Computed values

Crystal, Symmetry, Case, Theory, Remark, Result, measured
trigonal MnTl₂F₆, P3̄m1, -, HSE06, -, largest spin moment on one atom 2.877 μB, -
In3GaTeSe2S, Cm, Cm order with 0% unlike pairs, rev-vdW-DF2, -, energy relative to the Pm order 14.99 meV/atom, -
tetragonal SrSnO3, I4/mcm, +3% biaxial strain in the (001) plane, HSE06, -, volume 13.8 Å³/atom, unstrained SrSnO3 (Pnma): volume = 13.07 Å³/atom (diffraction)
cotunnite-type CaH2, Pnma, -, SevenNet-0 (machine-learned potential), -, energy relative to the rutile structure -121.6 meV/atom, -
double perovskite WCdBa₂O₆, -, -, r2SCAN, -, volume 14.7 Å³/atom, -
Ba3SrPo4, Pm-3m, -, r2SCAN, -, formation energy -1.84 eV/atom, -
Al3NO7, R3m, -, LDA, doubtful, hole mass (harmonic mean over directions) 3.102 m_e, -
tetragonal HgS, P4₂/mnm, -, PBEsol, -, energy relative to the R3m structure 27.20 meV/atom, -
Al4Se4BrClI2, P1, on the lattice of Al4Te4BrClI2, HSE06+D3, -, calculated band gap 2.74 eV, -
triclinic Zn₂AuAg₃O₈, P1̄, -, MACE-MPA-0 (machine-learned potential), -, formation energy -0.48 eV/atom, -
ZrPd2In, Fm-3m, -, SevenNet-l3i5 (machine-learned potential), -, shear modulus (Hill average) 26.85 GPa; Young's modulus (Hill average) 75.81 GPa; elastic constant C11 159.3 GPa; elastic constant C12 135.7 GPa; elastic constant C44 46.15 GPa; Poisson's ratio (Hill average) 0.412, -
monoclinic NbTaScYO₈, P2, "ε_[100] = +1%, uniaxial", r2SCAN, -, volume 12.2 Å³/atom, -